Computed values

When CrN (P6$_3$/mmc) is calculated with PBE, the formation energy is -0.51 eV per atom. Experiment gives CrN (rock salt (B1), Fm-3m) a formation enthalpy of -28.2 kcal/mol (298 K). When PbSnS$_2$ (P2$_1$/m) is calculated with r²SCAN+rVV10, the volumetric mass density is 6.40 g/cc, the energy relative to competing phases is 11 meV atom⁻¹ and the cohesion energy is 3.77 eV per atom. As measured, PbSnS2 (teallite, Pnma) has a density of 6.36 g/cm³ (measured on mineral). We ran r2SCAN on Na$_3$Sc(BO$_3$)$_2$ (P$\bar{1}$) and found that its formation energy is -2.67 eV per atom. When LiCu$_3$O$_3$ (P4/nmm) is calculated with r2SCAN, the formation energy is -0.97 eV per atom. We ran r²SCANh on TiO$_2$(H) and found that its formation energy is -3.30 eV per atom. In the lab, TiO2 (rutile, P42/mnm) shows a formation enthalpy of -942 kJ/mol, or -3.25 eV/atom (298 K). When Ca$_2$ZrAu$_3$Sn$_3$ (Imm2) is calculated with r2SCAN, the volume per atom is 24.6 A^3/atom. When (N$_4$H$_4$)(Cl$_2$)$_2$ (P$\bar{1}$) is calculated with rev-vdW-DF2, the calculated VBM–CBM gap is 1.83 eV. We ran r2SCAN on Cs$_3$MoO$_3$ (C2/m) and found that its calculated E$_g$ (direct) is 0.78 eV. We ran r²SCAN+rVV10 on PbC$_6$ClF (P1) and found that its shear modulus G is 53 GPa and its Young's modulus (Y) is 133 GPa. We ran r²SCAN+rVV10 on Be$_2$As$_2$O$_7$ (Cmmm) and found that its formation energy is -1.84 eV per atom. We ran r²SCANh on LiLa$_3$SnS$_7$ (P6$_3$) and found that its net spin moment is 0.00 μB per atom. We ran r2SCAN on RhGe$_2$ (I4/mcm) (no spin) and found that its volume per atom is 15.7 A^3/atom. We ran r2SCAN on CsVBr$_3$ (P6$_3$/mmc) and found that its volume per atom is 32.1 A^3/atom. Experiment gives it a volume of 31.36 Å³/atom (diffraction). When BaCa$_2$Bi$_2$ (P$\bar{3}$m1) is calculated with DD-r²SCANH with spin-orbit coupling, the DD-r²SCANH E$_g$(min. direct) − E$_g$(fundamental) is 0.29 eV. We ran PBE on Cs$_2$KCoCl$_6$ (Fm$\bar{3}$m) and found that its net spin moment is 0.00 μB per atom. When LiFeF$_4$ (P$\bar{4}$2$_1$m) is calculated with PBE+U, the volume per atom is 11.4 A^3/atom. We ran r2SCAN on TlCl (P63/mmc) and found that its volumetric mass density is 6.05 g/cc, its energy relative to competing phases is 22 meV atom⁻¹ and its cohesion energy is 2.85 eV per atom. When TlCl (CsCl structure, Pm-3m) is measured, the density is 7.07 g/cm³. When TlCl (Pm-3m) is measured, the cohesive energy is 508 kJ/mol (heats of formation). We ran HSE06 on B1 MgSe and found that its calculated VBM–CBM gap is 2.67 eV. Experimentally, MgSe (zinc blende, F-43m) has a band gap of 4.05 eV (300 K). When Pd$_5$TlAl$_2$ (P4/mmm) is calculated with r2SCAN, the formation energy is -0.66 eV per atom. When K$_2$CaMgP$_2$ (Ibam) is calculated with HSEsol, the calculated E$_g$ (direct) is 2.55 eV, the volumetric mass density is 2.06 g/cc and the energy relative to competing phases is 13 meV atom⁻¹. We ran HSEsol on LiGaGeS$_4$ (I$\bar{4}$) and found that its calculated VBM–CBM gap is 3.91 eV. We ran r2SCAN on VCr$_2$Ge$_2$ (Pbcm) and found that its net spin moment is 0.00 μB per atom. We ran r²SCAN+rVV10 on PbSnTe$_2$ (Pmc2$_1$) and found that its formation energy is -0.36 eV per atom. We ran r2SCAN on KAg$_4$F$_4$ (I4/m) and found that its volume per atom is 15.2 A^3/atom.